Calculated properties

Task: estimate the PBE+D3(BJ) result for Cd₂ZnCl₆ (C2/m, No. 12) (remark: doubtful).
Answer: hole mass (harmonic mean over directions) 1.730 m_e

Q: What does MACE-MPA-0 (machine-learned potential) give for the (101̄0) face of LiCl (lithium chloride) (P6₃mc, No. 186) (13.6 Å film)?
A: The surface energy is 0.20 J/m2.

Q: What does GGA-PBE give for RuNiGe2 (Pmn21) (remark: without LO-TO splitting)?
A: The highest zone-center phonon frequency is 295 cm-1.

Task: estimate the GGA-PBEsol result for the (10-10) surface of Co2PtSi6 (P-3m1) (9.9 Å film).
Answer: mean distance to the nearest neighbour 2.284 Å, distance between the film's outermost nuclei 8.712 Å and shortest distance between two atoms 2.221 Å

Task: estimate the GGA-PBE result for η2-AlCu(100) surface (10.9 Å film).
Answer: work function 4.08 eV

Task: estimate the PBE+D3(BJ) result for rock salt quicklime(110) surface (6.8 Å film).
Answer: ionization energy 3.70 eV

Measurements on HgS (F-43m) find an optical gap of 0.54 eV (film, absorption edge from transmission and reflection).
Task: estimate the r2SCAN+rVV10 result for beta-HgS (F-43m).
Answer: theoretical band gap 0.00 eV

Q: What does DFT-LDA give for the (11-20) surface of GaAlSb2 (R3m) (4.4 Å film)?
A: The ionization energy is 5.19 eV.

Task: estimate the PW91 result for Ru₂PSb(010) surface (Pmn2₁, No. 31) (19.4 Å film).
Answer: work function 4.41 eV

Task: estimate the GGA-PBE result for B2PN (P-4m2).
Answer: lattice constant a 2.907 Å and lattice constant c 4.155 Å

Task: estimate the GGA-PBEsol result for PtZnSn₂(101̄0) surface (P3̄m1, No. 164) (3.8 Å film) (remark: doubtful: it includes the strain energy of another functional's geometry).
Answer: surface energy 0.77 J/m2

Task: estimate the revPBE+D3(BJ) result for rhombohedral perovskite lanthanum gallate(112̄0) surface (8.4 Å film).
Answer: electron affinity 3.38 eV

Q: What does DFT-LDA give for a 2D slab of PbO (lead(II) oxide) (P4/nmm, No. 129) (1 layer)?
A: The electron affinity is 2.35 eV.

Q: What does GGA-PBE give for HfVB₄ (Immm, No. 71)?
A: The volume is 9.0 Å³/atom.

Task: estimate the GGA-PBE result for the (11-20) surface of Mg2Sb3 (P-3m1) (7.2 Å film).
Answer: density of states within about 0.2 eV of the Fermi level 0.455 states/eV per atom

Q: What does GGA-PBEsol give for the (11-20) surface of Al2PAs (R3m) (17.9 Å film)?
A: The ionization energy is 5.45 eV.

As measured, SnO2 (rutile, P42/mnm) has an ionisation energy of 8.5 eV.
Task: estimate the HSE06@PBE result for tetragonal rutile tin dioxide(001) surface (6.4 Å film).
Answer: ionization energy 8.34 eV

Task: estimate the AM05 result for TiHfCN (R3m, No. 160) (remark: doubtful).
Answer: density of states within about 0.4 eV of the Fermi level 0.230 states/eV per atom

Task: estimate the DFT-LDA result for AuBe5-type ZrNi₅.
Answer: largest spin moment on one atom 0.236 μB

Task: estimate the DFT-LDA result for HfZrC₂(110) surface (P4/mmm, No. 123) (11.5 Å film).
Answer: mean distance to the nearest neighbour 2.262 Å, distance between the film's outermost nuclei 9.234 Å and shortest distance between two atoms 2.194 Å

Task: estimate the r²SCAN result for LiBaBi(112̄0) surface (P6̄m2, No. 187) (7.3 Å film).
Answer: ionization energy 3.10 eV

Task: estimate the r²SCAN result for Mg₂ZnO₃(001) surface (I4/mmm, No. 139) (19.0 Å film).
Answer: ionization energy 4.63 eV

Q: What does r2SCAN+D3(BJ) give for phosphorus at the selenium position (P_{Se}) (site 3 of 4) in InGaSe₂ (P3m1, No. 156) (25% P) (remark: doubtful)?
A: The net spin moment of the cell is 0.234 μB and the largest spin moment on one atom is 0.073 μB.

Task: estimate the EAM (force field) result for the (100) surface of TaWMo (Fmm2) (7.9 Å film).
Answer: surface energy 2.62 J/m2

Task: estimate the DFT-LDA result for TiTaWN₃ (P3m1, No. 156).
Answer: density of states within about 0.4 eV of the Fermi level 0.286 states/eV per atom

Q: What does PET-OMat-S (machine-learned potential) give for aluminum at the silicon position (Al_{Si}) in GeSiN₂O (Cm, No. 8) (1 in 6)?
A: The substitution energy is 0.74 eV.

Q: What does GGA-PBE give for Be₃La₂As₄ (P6̄m2, No. 187)?
A: The formation energy is -0.59 eV/atom.

Q: What does GGA-PBEsol give for Ta2Ga3 (P4/m)?
A: The elastic constant C33 is 199.0 GPa and the elastic constant C44 is 91.84 GPa.

Task: estimate the r²SCAN result for a neutral indium-on-gallium antisite defect (In_{Ga}) in InGaS₂ (Pmn2₁, No. 31) (32-atom cell, from the pure elements) (remark: doubtful: it includes the strain energy of another functional's geometry).
Answer: formation energy 0.12 eV

Q: What does GGA-PBEsol give for Zn substituting for Ga (4-fold site) in InGa2AlO6 (Cm) (1 in 8)?
A: The net spin moment of the cell is 0.999 μB and the largest spin moment on one atom is 0.191 μB.

Task: estimate the vdW-DF-cx result for a neutral lithium-on-silver antisite defect (Li_{Ag}) in Li₃Ag (Fm3̄m, No. 225) (32-atom cell, Ag-rich).
Answer: formation energy 0.72 eV

Q: What does PET-OMat-S (machine-learned potential) give for InBP₂ (R3m, No. 160)?
A: The elastic constant C44 is 46.35 GPa.